crystal; symmetry; case; measured; method; remark; result
orthorhombic AlTaO4; Cmc21; +1.5% biaxial strain in the (001) plane; -; DFT-PBEsol; doubtful; electron effective mass 2.29 m_e
cubic AlN; Fm-3m; +1% uniaxial strain along [111]; -; PBE+D3; -; lowest optical phonon frequency at Γ (imaginary shown as negative) 450.8 1/cm
trigonal ordered In0.5Al0.5N; P3m1; +3% uniaxial strain along [0001]; -; PBE+D3(BJ); -; "harmonic mean of the directional hole effective masses 0.300 m_e; ΔE vs. the undeformed cell 9.321 meV/atom; uniaxial stress σ (positive in tension) 7.986 GPa"
monoclinic PtPdTe2Se2; Pm; -; -; PET-OMAD-S (machine-learned potential); -; compression modulus 71 GPa
CsCl-type CsBr; Pm-3m; -; band gap = 7.3 eV; PBE+D3(BJ); -; calculated lowest direct band-gap energy E_dir 4.489 eV
TiZr2NbSi4; Pmmm; +1.2% biaxial strain in the (001) plane; -; DFT-PBE; -; density of states within about 0.2 eV of the Fermi energy 0.515 states/eV per atom
trigonal Sb2GaN3; P3m1; -; -; PET-MAD-S 1.6 (machine-learned potential); -; volume 18.1 Å³ per atom
rhombohedral CoFe; R-3m; +1.5% uniaxial strain along [0001], other dimensions held; -; PET-OMat-S (machine-learned potential); -; "ΔE vs. the undeformed cell 2.249 meV/atom; uniaxial stress σ (positive in tension) 4.155 GPa"
Al2AsSb; R3m; +2.4% biaxial strain in the (10-10) plane, other dimensions held; -; DFT-PBEsol; -; calculated lowest direct band-gap energy E_dir 0.150 eV
tetragonal CoCuAl2; P4/mmm; -; -; DFT-PBE; -; total magnetic moment per atom 0.05 μB per atom
monoclinic Cd3In2SiO8; Cm; -2% biaxial strain in the (100) plane; -; DFT-PBE; doubtful; harmonic mean of the directional hole effective masses 3.518 m_e
orthorhombic LiTaO3; Pnma; -; LiTaO3 (rhombohedral, R3c): formation enthalpy = -1416 kJ/mol, or -2.935 eV/atom (powder, 298 K, oxide melt solution calorimetry with thermochemical cycle); r2SCAN+rVV10; doubtful: it includes the strain energy of another functional's geometry; E_form -2.91 eV per atom